Sr2AuGa (space group R3m)
functional: DFT-PBEsol
formation energy per atom: -0.54 eV per atom

LaSb (space group #194)
functional: DFT (r2SCAN)
formation energy per atom: -1.28 eV per atom
observed: LaSb (Fm-3m): formation enthalpy -261.1 kJ/mol (300 K, direct-reaction isoperibol calorimetry)

MnCu2Ga (space group Fm-3m), started as Fm-3m
functional: MACE-MPA-0 (machine-learned potential)
formation energy per atom: -0.05 eV per atom

CuAu-type InCuS2
functional: DFT-PBEsol
formation energy per atom: -0.51 eV per atom
observed: InCuS2 (I-42d): formation enthalpy -222 kJ/mol (give or take 0.034, from 902 to 1,110 K, by Knudsen-cell mass spectrometry)

ordered Cd0.5Hg0.5Se0.25Te0.75 (space group #1)
functional: PET-OMat-S (machine-learned potential)
formation energy per atom: -0.32 eV per atom

ScB4As5 (space group #82)
functional: DFT (r2SCAN)
formation energy per atom: -0.02 eV per atom

SnHgK2S2Te2 (space group #42)
functional: DFT-PBEsol
formation energy per atom: -0.51 eV per atom

C6H8Cl2N2Pt (space group #13)
functional: DFT-PBEsol
remark: doubtful: it includes the strain energy of another functional's geometry
formation energy per atom: -0.24 eV per atom

Tl4F3Br (space group #47)
functional: vdW-DF-cx
formation energy per atom: -1.54 eV per atom

SnSb (space group Pmna)
functional: DFT-PBEsol
formation energy per atom: 0.03 eV per atom

Ga2Mn2Se5 (space group #164)
functional: rVV10
remark: not the ground state
formation energy per atom: -0.44 eV per atom

Rb2TlCl5 (space group I4mm)
functional: hybrid DFT (HSE06)
formation energy per atom: -1.42 eV per atom

Mo2PbBaO8 (space group #82)
functional: DFT (r2SCAN)
formation energy per atom: -2.41 eV per atom

HfRb4S4 (space group #121)
functional: DFT (r2SCAN)
formation energy per atom: -1.51 eV per atom

La6Bi3PS2 (space group C2/m)
functional: PET-MAD-S 1.6 (machine-learned potential)
formation energy per atom: -1.75 eV per atom

Zr2La2SiO9 (space group #12)
functional: SevenNet-l3i5+D3(BJ) (machine-learned potential)
formation energy per atom: -3.35 eV per atom